First-principles data

cubic Laves phase TiCo2 by DFT-r2SCAN → lowest ω_opt(Γ) (< 0 if imaginary) 16.73 cm⁻¹
BaPt2Sn2 (space group I4/mmm, #139) by SevenNet-l3i5 (machine-learned potential) → V/N 26.2 Å3/atom
CdHfAs2 (space group R-3m, #166) by DFT-r2SCAN → ΔE_f -0.56 eV atom⁻¹
tripotassium orthovanadate (space group I-42m, #121), -1% biaxial strain in the (001) plane by PET-OMat-S (machine-learned potential) → V/N 20.9 Å3/atom [lab value: unstrained K3VO4 (I-42m): volume = 17.82 Å³/atom (diffraction)]
Mg4AlGa3As4O4 (space group P1, #1) by DFT-PBEsol → Γ-point frequency of the computational cell's topmost phonon branch 588.4 cm⁻¹, mixing enthalpy with respect to Pca21 MgGaAsO and Pca21 MgAlAsO 0.583 meV/atom, hole effective mass (harmonic mean over directions) 1.737 m0
GaBr2I (space group C2/m) by rVV10 (remark: without LO-TO splitting) → highest optical phonon frequency at Γ 156 cm⁻¹
La2Ni4AsPN2 (space group Amm2, #38) by DFT (LDA) (remark: doubtful: it includes the strain energy of another functional's geometry) → mixing enthalpy with respect to Cmcm LaNi2AsN and Cmcm LaNi2PN -1.517 meV/atom
Ca2TeO (space group P4/mmm, #123) by DFT-PBEsol → bulk modulus B_0 52 GPa
Cd6S3Se2Te (space group P3m1) by Stillinger-Weber (force field) → V/N 27.1 Å3/atom
ScRh2NiB (space group P4/mmm) by DFT-HSE06 → ΔE_f -0.90 eV atom⁻¹
Hf5Cr (space group P4/mmm, #123) by AM05 → total magnetic moment per atom 0.37 μB/atom
Pt3Pd3Ag3In2Ga (space group Cmm2, #35) by DFT-HSE06 → ΔE_f -0.45 eV atom⁻¹
SrMgAu2Ga2 (space group P-3m1, #164) by SevenNet-0 (machine-learned potential) → bulk modulus B_0 53 GPa
B19 MoPt, +3.6% shear strain between [010] and [001] by DFT-HSE06 → D(E) averaged from about 0.2 eV below to about 0.2 eV above E_F 0.403 states/eV per atom, mean Fermi speed 5.758 10⁵ m/s, E(ε) − E(0) 8.811 meV/atom, shearing stress (τ) 5.198 GPa
Ti6ZnSi (space group P-6m2, #187) by DFT-PBEsol → arithmetic mean of the Voigt and Reuss shear moduli 56.15 GPa, Hill-averaged Young's modulus 147.6 GPa, C11 195.1 GPa, C12 112.1 GPa, C13 82.97 GPa, C33 245.6 GPa
alpha-krypton(II) fluoride by rVV10 → V/N 18.3 Å3/atom